First-principles data

Calculations on tetragonal Y₂OsPt₃Si₄ [P-4m2] ((001)-plane biaxial strain: +2.4%) with vdW-DF yield a D(E) averaged from about 0.2 eV below to about 0.2 eV above EF of 0.314 states/eV per atom.

Calculations on CO2 [Cmce] (at 2 GPa) with DFT-LDA yield a mh* (harmonic average over directions) of 1.984 m0.

Calculations on CoCu3Al3 [R3m] with r2SCAN+rVV10 (remark: doubtful: it includes the strain energy of another functional's geometry) yield a formation energy per atom of -0.11 eV/atom.

With GGA-PBEsol, we obtain for orthorhombic FeCo₂PtNi₄ [Pmmm] a volume of 11.2 Å^3/atom.

Calculations on rhombohedral Zr₃O [R-3c] ((11-20)-plane biaxial strain: +1%) with SevenNet-0 (machine-learned potential) yield an elastic strain energy of 1.451 meV/atom and an average in-plane stress (σxx + σyy)/2 (tensile > 0) of 1.217 GPa.

Calculations on trigonal Hf₃S₄Te₂ [P-3m1] with MS-PBEl yield a computed energy gap of 0.00 eV.

With r2SCAN+D3(BJ), we obtain for hexagonal titanium diselenide [P6₃mc] ((0001)-plane biaxial strain: -3%) an out-of-plane strain normal to (0001) of 1.685 %.

With r²SCAN, we obtain for cubic Nb₆MnMg [Pm-3] (lattice parameters set to Nb₆MnAl values) a compression modulus of 184 GPa.

With GGA-PBEsol, we obtain for VAu4 [I4/m] (spins 120° spiral) a D(E) averaged from about 0.4 eV below to about 0.4 eV above EF of 0.751 states/eV per atom, a maximum local spin moment of 1.949 Bohr magnetons and an energy with respect to the calculation started from parallel spins of -41.87 meV per V atom. Experimentally, VAu4 (I4/m) has an ordered moment of 1 μB (for V, pulsed-field magnetization).

With GGA-PBEsol, we obtain for monoclinic Rb₂PbHfSe₄ [P2/m] (lattice parameters set to K₂PbHfSe₄ values) a nearest-neighbor distance averaged over all atoms of 2.861 angstrom and a mean distance d_avg of the 6 nearest atoms from the Rb site of 3.309 angstrom.

Calculations on β-indium monoselenide [P6₃/mmc] (initial symmetry P63/mmc) with GW (G0W0@HSE06) yield a computed energy gap of 1.55 eV. Measurements on it find a band gap of 1.34 eV (12 K, photoluminescence).

Calculations on PdZn4 [Immm] (on the lattice of PdCu4) with GGA-PBEsol yield a compression modulus of 232 GPa.

Calculations on trigonal Nb₄Ta₃Mo₂ [P-3m1] (pressure: 4 GPa) with HSE yield a computed energy gap of 0.00 eV.

Calculations on monoclinic ordered Ta₀.₅Nb₀.₅I₃Br [C2] (uniaxial strain ∥ [010]: +0.75%) with GLLB-SC yield a computed energy gap of 0.78 eV.

With optB86b-vdW, we obtain for violarite (FeNi₂S₄) a D(E) averaged from about 0.4 eV below to about 0.4 eV above EF of 0.593 states/eV per atom.

With HSE, we obtain for AlB4P3As2 [R3m] a computed energy gap of 0.96 eV.

With r²SCAN, we obtain for Ti2TaNbNi2Ga10 [I4/mmm] (on the lattice of Ti2TaNbNi2Al10) a D(E) averaged from about 0.4 eV below to about 0.4 eV above EF of 0.640 states/eV per atom.

Calculations on BaRhBiO6 [P-31c] with GGA-PBEsol yield a computed energy gap of 0.00 eV.

Calculations on cubic Ba₂SrIrO₆ [Fm-3m] with HSE yield a magnetic moment per atom of 0.30 μB/atom.

With rev-vdW-DF2, we obtain for rhombohedral Ge₃Te₄ [R-3m] (pressure: 3 GPa) a volume of 25.9 Å^3/atom.

With HSE, we obtain for tetragonal BaSiN₂ [I-42d] a formation energy per atom of -1.16 eV/atom.

Calculations on trigonal HfVS₃Te [P3m1] ((0001)-plane biaxial strain: -3%) with HSE (remark: doubtful: the k-mesh, or the interpolation on it, may be too coarse) yield a maximum local spin moment of 1.755 Bohr magnetons.

Calculations on tetragonal Ir₂PtAl₃ [P4/mmm] (lattice parameters set to Co₂PtAl₃ values) with DFT-LDA yield a computed energy gap of 0.00 eV.

Calculations on hexagonal Ti₂FeN [P6₃/mmc] with r²SCAN (remark: doubtful) yield a lowest Γ-point phonon frequency excluding acoustic modes (imaginary reported as negative) of 51.14 cm⁻¹.